Computed values

- InGaAsSb (P3m1), (11-20) surface, 4.3 Å film: PBEsol IP 5.16 eV
- LaLuO3 (P3m1), (11-20) surface, 3.8 Å film: PBE+D3 IP 4.44 eV
- tetragonal GaNO$_4$ (I$\bar{4}$), (100) surface, 4.5 Å film: PBEsol IP 7.78 eV
- rhombohedral PbSnSeTe (R3m), (11$\bar{2}$0) surface, 8.9 Å film: PBEsol IP 4.71 eV
- rhombohedral Pb$_4$S$_3$Se (R$\bar{3}$m), (10$\bar{1}$0) surface, 6.2 Å film: PW91 IP 4.65 eV
- tetragonal Sr$_2$TiSnO$_6$ (I4/m), (100) surface, 8.4 Å film: PBEsol IP 6.24 eV
- rocksalt potassium fluoride, (001) surface, 10.6 Å film: PBE+D4 IP 6.00 eV; vs observed: KF (Fm-3m): ionisation energy 10.44 eV (photoelectric threshold)
- Ga$_8$Te$_3$SeS$_4$, 2D sheet: HSE06 (remark: doubtful) IP 5.80 eV
- trigonal HgZnSe$_2$ (P3m1), (11$\bar{2}$0) surface, 8.3 Å film: PBE+D3(BJ) IP 5.62 eV
- wurtzite boron nitride, (11$\bar{2}$0) surface, 11.5 Å film: PBEsol IP 6.75 eV
- orthorhombic Ga$_2$PSb (Pmn2$_1$), (100) surface, 4.1 Å film: PBE IP 5.34 eV
- zincblende aluminum phosphide (F$\bar{4}$3m), (110) surface, 17.4 Å film: r2SCAN IP 5.96 eV
- trigonal InGaSe$_2$ (P3m1), 2D sheet, 4 layers: PBE+D3 IP 5.43 eV
- 2H-germanium, (11$\bar{2}$0) surface, 8.0 Å film, hydrogen-capped: PBEsol IP 4.64 eV
- orthorhombic antimony selenide (Pnma), 2D sheet, 2 layers: LDA IP 5.39 eV; vs observed: Sb2Se3 (orthorhombic, Pbnm setting, Pnma): ionisation energy 5.13 eV ((100) face, XPS valence band edge and secondary electron cut-off)
- trigonal MoSSe (P$\bar{3}$m1), 2D sheet, 5 layers: PBE+D3(BJ) (remark: doubtful) IP 4.57 eV